Calculated properties

With r2SCAN, we obtain for Ga7PSb6 (R3m) an E_form of -0.24 eV per atom. With r2SCAN, we obtain for AgIn (C2/m, monoclinic) a minimum distance from In to its nearest neighbors of 2.850 Å and a d_max from In to its first coordination shell of 3.102 Å. With r2SCAN, we obtain for In₂O₂Te (I4/mmm, tetragonal) a mass density of 7.285 g/cm^3, an average nearest-neighbor distance of 2.422 Å, a unit-cell edge length a of 3.863 Å, a cell parameter along the c axis of 11.89 Å and an average In-site bond length (4 nearest neighbors) of 2.189 Å. Measurements on unstrained FeSi (ε, B20, P213) find a band gap of 0.06 eV. With TPSS, we obtain for epsilon-FeSi (P213) (+2% biaxial strain in the (111) plane) a calculated electronic band gap of 0.19 eV. Calculations on Al₄P₂AsSb (Cm, monoclinic) with PET-OMat-S (machine-learned potential) yield a shear modulus (VRH average) of 38.89 GPa, a Young's modulus (Voigt–Reuss–Hill average) of 97.93 GPa, a Poisson's ratio νH in the Hill approximation of 0.259, a HV (empirical estimate) of 5.873 GPa, an aggregate compressional wave velocity VP of 6.089 km s⁻¹ and a transverse wave speed cT in a polycrystalline solid of 3.473 km s⁻¹. When Zn0.6Mg0.4O (alloy, wurtzite, P63mc) is measured, the optical gap is 4.35 eV (film, 298 K, direct-gap plot, excitonic edge, barrier layer, optical transmittance). With HSE06@PBE, we obtain for Mg₂Zn₃O₅ (Imm2, orthorhombic) (+1.5% biaxial strain in the (010) plane) a calculated electronic band gap of 3.18 eV. Calculations on a sheet of SnGeSb4Te8 with PBE+D3(BJ) (remark: doubtful) yield an electron affinity (EA) of 4.64 eV. With PBE, we obtain for La₂BiFeO₆ (P6̄m2, hexagonal) a mass density of 6.504 g/cm^3, an average nearest-neighbor distance of 2.186 Å, a unit-cell edge length a of 3.942 Å, a cell parameter along the c axis of 12.12 Å and an average Fe-site bond length (2 nearest neighbors) of 1.817 Å. With PW91, we obtain for PtAl₂ (I4/mmm, tetragonal) (-3% biaxial strain in the (001) plane, other dimensions held) (remark: without LO-TO splitting) a highest Γ-point phonon frequency of 449 cm⁻¹. Experimentally, ZrO2 (Fm-3m) has a volume of 11.34 Å³/atom (diffraction). With PBE, we obtain for fluorite ZrO₂ a V/N of 11.2 Å3/atom. With r2SCAN, we obtain for Lu₂AgTl (Fm3̄m, cubic) (at 6 GPa) (remark: doubtful: the pseudopotential, basis or grid may have caused an error) a minimum optical phonon frequency ω_min at the Γ point (imaginary modes negative) of 77.91 cm⁻¹. Calculations on Ga₂Sb₂SeSTe₄ (Imm2, orthorhombic) with PBEsol (remark: doubtful) yield a density of electronic states g(E) within roughly 0.2 eV on either side of the Fermi level of 0.355 states/eV per atom. With PET-MAD-S 1.6+D3(BJ) (machine-learned potential), we obtain for BiSbSeTe₂ (Cm, monoclinic) a minimum optical phonon frequency ω_min at the Γ point (imaginary modes negative) of 33.80 cm⁻¹. With GFN1-xTB (tight binding), we obtain for InGaAs2 (P3m1) (remark: without LO-TO splitting) a highest Γ-point phonon frequency of 254 cm⁻¹. Calculations on RuNiGe₂ (Pmn2₁, orthorhombic) with PET-OMat-S+D3(BJ) (machine-learned potential) yield a V/N of 14.0 Å3/atom. Calculations on Ga₃AlPAs₃ (Pm, monoclinic) with PET-OMAD-S (machine-learned potential) (remark: without LO-TO splitting) yield a highest Γ-point phonon frequency of 406 cm⁻¹. With PBEsol, we obtain for an atomically thin sheet of NiO₈Cl₂ a unit-cell edge length a of 4.718 Å, an average nearest-neighbor distance of 1.510 Å, a geometric thickness (center to center of the outermost atoms) of 6.321 Å, a minimum distance from Ni to its nearest neighbors of 2.029 Å and a d_max from Ni to its first coordination shell of 2.029 Å. With PBE, we obtain for HfGeZr₂O₈ (P1, triclinic) (+1.5% uniaxial strain along [100]) a V/N of 11.6 Å3/atom. With HSE06@PBE, we obtain for an atomically thin sheet of SnBiSbSe₄ (remark: doubtful) an E_vac − E_VBM of 5.67 eV. With PW91, we obtain for Hf₃ZrN₄ (Cmmm, orthorhombic) a density of electronic states g(E) within roughly 0.2 eV on either side of the Fermi level of 0.328 states/eV per atom. With PBE, we obtain for Ag₅CuSn₂ (Pmm2, orthorhombic) (-0.5% uniaxial strain along [010]) a density of electronic states g(E) within roughly 0.2 eV on either side of the Fermi level of 0.290 states/eV per atom, an E_strain of 0.105 meV per atom and an applied uniaxial stress (σ > 0 for tension) of -0.336 GPa. Calculations on TaNbO₅ (I4mm, tetragonal) with LAK yield a calculated minimum direct band gap of 1.916 eV. With PBEsol, we obtain for La2ScAlO6 (P4/mmm) (at 3 GPa) a unit-cell edge length a of 3.908 Å, a cell parameter along the c axis of 7.686 Å, a mass density of 6.306 g/cm^3, an average nearest-neighbor distance of 2.058 Å and an average Sc-site bond length (6 nearest neighbors) of 1.982 Å. Experiment gives InRh (Pm-3m) a volume of 16.32 Å³/atom (diffraction). With CHGNet 0.3.0 (machine-learned potential), we obtain for B2 InRh a V/N of 17.1 Å3/atom. With PBEsol, we obtain for LaY (P-6m2) (+1.2% biaxial strain in the (0001) plane) a strain perpendicular to the (0001) plane of -0.792 %. In the lab, MgZnO2 (alloy, P63mc) shows a band gap of 4.5 eV (film). Calculations on MgZnO2 (P3m1) (+1.5% biaxial strain in the (11-20) plane, other dimensions held) with PBE yield a calculated minimum direct band gap of 1.614 eV. With HSE03, we obtain for an atomically thin sheet of Mn₂AsPS₆ a largest local spin magnetic moment μ_spin of 2.178 Bohr magnetons. Calculations on IrCuAl₆ (P6̄m2, hexagonal) (at 5 GPa) with r2SCAN yield a volume strain εV of -3.506 %. Calculations on CuAu-ordered GaAlAs₂ (P4̄m2, tetragonal) (-1% biaxial strain in the (001) plane) with GFN1-xTB (tight binding) yield a V/N of 22.6 Å3/atom. With PBE, we obtain for TaNb₂V₂N₅ (R3m, rhombohedral) (at 8 GPa) a unit-cell edge length a of 3.018 Å, a cell parameter along the c axis of 37.07 Å, a mass density of 9.178 g/cm^3, an average nearest-neighbor distance of 2.121 Å, a minimum distance from Ta to its nearest neighbors of 2.159 Å and a d_max from Ta to its first coordination shell of 2.159 Å. In the lab, unstrained MgO (Fm-3m) shows a band gap of 7.77 eV. With HSE03, we obtain for wurtzite MgO (+2.25% biaxial strain in the (0001) plane) a calculated electronic band gap of 4.49 eV. With PBEsol, we obtain for Pt₄S₇Te (R3m, rhombohedral) a calculated electronic band gap of 0.82 eV.